Simulation summary

formula & symmetry & system & theory & remark & result & expt. \\
\hline
AgCuCl2 & R3m & - & PET-OMAD-S (machine-learned potential) & - & K_0 46 GPa & - \\
LaRu3Si2 & P6/mmm & +3% biaxial strain in the (0001) plane & PBEsol & doubtful & c-axis lattice parameter 3.423 Å & unstrained LaRu3Si2 (P6/mmm): a = 5.676, c = 3.558 Å (powder XRD at room temperature) \\
Cl2F4Rb2W & P4/mmm & - & PBEsol & doubtful: it includes the strain energy of another functional's geometry & E_form -1.77 eV atom⁻¹ & - \\
Yb (ytterbium) & Im-3m & - & PBEsol+SOC & - & DOS near E_F (about ±0.2 eV) 2.791 states/eV per atom; ⟨v_F⟩ 0.759 10⁵ m/s & - \\
CuTe (cupric telluride) & - & 2D slab, +3% biaxial strain in its plane & PBE & - & lowest zone-centre optic mode frequency (negative when imaginary) 70.52 cm⁻¹ & - \\
NaSb2Se4Tl & C2/m & - & PBEsol & - & shortest Na–X distance (X in the first shell) 3.018 Å; d_max from Na to its first coordination shell 3.044 Å & - \\
MoS2Se2W & Pm & +2% biaxial strain in the (001) plane & r2SCAN+D3(BJ) & doubtful: it includes the strain energy of another functional's geometry & strain energy 4.670 meV/atom & - \\
KBiO2 & P4mm & - & revPBE+D3(BJ) & without LO-TO splitting & highest-frequency Γ mode without LO–TO splitting 313 cm⁻¹ & - \\
LaYO3 (lanthanum yttriate) & P3m1 & at 20 GPa & PBEsol & - & calculated band gap 3.99 eV & - \\
MnS2 & Pnnm & +3% biaxial strain in the (001) plane & PBE & - & largest atomic spin magnetic moment 1.472 Bohr magnetons; strain energy 20.89 meV/atom; average in-plane stress (σ_xx + σ_yy)/2 (tensile > 0) 7.377 GPa & unstrained MnS2 (Pa-3): ordered moment = 5 μB (for Mn, 4.2 K) \\
Cd4S2SeTe & P3m1 & P3m1 order with 40% unlike pairs & PBEsol & - & length of lattice vector a 4.266 Å; c-axis lattice parameter 14.02 Å; mass density 5.416 g cm⁻³; mean nearest-neighbour distance 2.568 Å & - \\
AlW6 & Fmmm & - & PBEsol & - & volume per atom 15.6 Å3/atom & - \\
ordered Cd0.8Zn0.2Te & Imm2 & -3% biaxial strain in the (001) plane & PET-OMAD-S (machine-learned potential) & - & volume per atom 32.2 Å3/atom & - \\
NNbO & I4_1md & -1% uniaxial strain along [110] & WC & - & strain energy 0.713 meV/atom; tension-positive uniaxial stress -1.730 GPa & - \\
α-zirconium nitride bromide & - & - & r2SCAN+D3(BJ) & - & length of lattice vector a 3.610 Å; unit cell dimension b 4.104 Å; c-axis lattice parameter 8.700 Å; mass density 4.769 g cm⁻³; mean nearest-neighbour distance 2.346 Å; shortest Zr–X distance (X in the first shell) 2.141 Å & a = 3.581, b = 4.116, c = 8.701 Å (diffraction, on the paper's own axes) \\
NaLaTi2O6 (sodium lanthanum titanate) & P4/mmm & - & PBEsol & doubtful & m_h* (harmonic average over directions) 1.223 m₀ & - \\
ordered In0.5Ga0.5P & R-3m & - & vdW-DF-cx & doubtful & ⟨v_F⟩ 6.813 10⁵ m/s & - \\
B1 rubidium chloride & - & -1.5% biaxial strain in the (001) plane & revPBE & - & calculated band gap 5.45 eV & unstrained RbCl (Fm-3m): band gap = 8.3 eV \\
ordered MoS0.5Se1.5 & P3m1 & - & LDA & - & calculated band gap 0.60 eV & - \\
CoNi3Sn8 & P4/mmm & - & LDA (VWN) & - & DOS near E_F (about ±0.4 eV) 0.411 states/eV per atom & - \\
AlAs2Ga2P & P3m1 & +1.5% biaxial strain in the (11-20) plane & SCAN & - & volume per atom 22.4 Å3/atom & - \\
MgS (magnesium monosulfide) & P6_3mc & -0.75% biaxial strain in the (11-20) plane & HSE06 & - & calculated minimum vertical band gap 4.560 eV & - \\
cubic perovskite CsCaF3 & Pm-3m & +3% biaxial strain in the (001) plane & PBE & - & electron effective mass m* 0.47 m₀ & - \\
SnWO5 & Pm & -2.4% uniaxial strain along [100] & PBEsol & - & volume per atom 13.4 Å3/atom & - \\